Q: What does r2SCAN+D3(BJ) give for an isolated sheet of vanadium diselenide (space group P-3m1) (3-layer slab)?
A: The workfunction is 5.17 eV.
In experiments on VSe2 (P-3m1), the work function is 5 eV (film, 1 layer, 300 K, synchrotron photoemission).

Task: estimate the PBE result for a (001)-oriented WPt surface (space group Pmma) (film thickness 10.0 Å).
Answer: electronic density of states near the Fermi level (within about 0.2 eV) 0.824 states/eV per atom

Q: What does PET-OMat-S (machine-learned potential) give for a (001)-oriented face-centered cubic lanthanum surface (film thickness 15.4 Å)?
A: The E_surf is 0.60 J/m2.

Q: What does PBE give for a (11-20)-oriented vanadium nitride surface (space group P63/mmc) (film thickness 4.1 Å)?
A: The average nearest-neighbor distance is 1.935 Å, the separation of the film's two opposite outermost atomic planes is 2.708 Å and the minimum interatomic distance is 1.882 Å.